{"compound": "trigonal AgGaP₂Se₆", "space_group": "#163", "experiment": "a = 6.375, c = 13.32 Å (diffraction); AgGaP2Se6 (β, trigonal): density 5.05 g/cm³ (calculated from lattice parameters, X-ray density)", "method": "HSE06+D3", "lattice constant a [Å]": 6.373, "lattice constant c [Å]": 13.62, "density [g/cm³]": 4.944, "mean distance to the nearest neighbour [Å]": 2.300, "shortest distance from Se to its first shell of neighbours [Å]": 2.190, "longest distance from Se to its first shell of neighbours [Å]": 2.190}
{"compound": "rhombohedral LaF₂I", "space_group": "#166", "system": "+3% isotropic strain within the (0001) plane", "method": "EV93", "calculated smallest direct gap [eV]": 2.945}
{"compound": "monoclinic NaMnO₂", "space_group": "#13", "system": "+1.5% strain along the [001] axis, no transverse cell relaxation", "experiment": "unstrained NaMnO2 (C2/m): ordered moment 2.92 μB (for Mn, neutron powder diffraction)", "method": "PBEsol", "largest spin moment on one atom [μB]": 3.442, "energy relative to the unstrained cell [meV/atom]": 0.796, "uniaxial stress, positive in tension [GPa]": 1.958}
{"compound": "Pb4Cu4TeSSe4", "space_group": "P-1", "system": "+2.4% biaxial strain in the (100) plane", "method": "r2SCAN", "volume [Å³/atom]": 24.1}